Calculated properties

As$_4$Te$_3$S$_3$ (Cm), +2.4% biaxial strain in (001), no Poisson relaxation / MACE-MPA-0+D3(BJ) (machine-learned potential) / strain energy per atom: 6.138 meV/atom / mean in-plane stress σ$_∥$ (positive = tensile): 1.512 GPa
In5N3As2 (R3m) / v2-sregTM / electronic DOS in a window of about ±0.2 eV centered on the Fermi energy: 0.151 states/eV per atom
FeAu$_2$In (Pmmm), uniaxial strain ε = +1.5% along [100] / PET-OMat-S (machine-learned potential) / volume: 17.6 Å^3/atom
Nb3Au (Pm-3n) / PBEsol+DMFT / largest screened d-shell local moment in the paramagnetic phase: 0.215 Bohr magnetons / max. d-shell μ$_{inst}$: 1.758 Bohr magnetons / quasiparticle mass renormalisation: 1.165
Mo$_3$Pt$_4$Co (Cmm2) / r2SCAN / electronic DOS in a window of about ±0.2 eV centered on the Fermi energy: 0.812 states/eV per atom / polycrystalline shear modulus in the Voigt-Reuss-Hill approximation: 99.28 GPa / Hill Young's modulus E$_H$: 265.3 GPa / ν (Hill average): 0.336 / longitudinal wave velocity of the polycrystalline aggregate: 5.040 km s⁻¹ / transverse acoustic velocity v$_T$ in polycrystalline form: 2.503 km s⁻¹
Ca$_6$HfS$_8$ (Fm-3m) / WC / directionally averaged hole effective mass (harmonic mean): 0.619 m₀
Mo$_3$S$_4$ (R-3), under 3 GPa pressure / SOGGA / volume: 17.8 Å^3/atom [observed: Mo3S4 (R-3) at ambient pressure: volume = 18.99 Å³/atom (diffraction)]
Fe$_4$CoNi$_3$B$_4$ (Amm2) / PBEsol / magnetization M: 0.67 μB/atom
TiCoSi (Pnma), uniaxial strain ε = +1% along [100] / r2SCAN / electronic DOS in a window of about ±0.4 eV centered on the Fermi energy: 0.704 states/eV per atom / strain energy per atom: 0.813 meV/atom / tension-positive uniaxial stress: 2.492 GPa
MnPd$_8$ (I4/mmm), antiferromagnetic order between adjacent (101) planes / r2SCAN (remark: doubtful) / energy referenced to the solution from a ferromagnetic initial guess: 61.66 meV per Mn atom
PbTi$_3$O$_7$ (P2$_1$/m), uniaxial strain ε = -1.5% along [010] / GFN1-xTB (tight binding) / strain energy per atom: 1.512 meV/atom / tension-positive uniaxial stress: -2.967 GPa
Sc$_2$AsSb (R-3m) / HSE06 (remark: doubtful: it includes the strain energy of another functional's geometry) / formation energy per atom: -1.35 eV per atom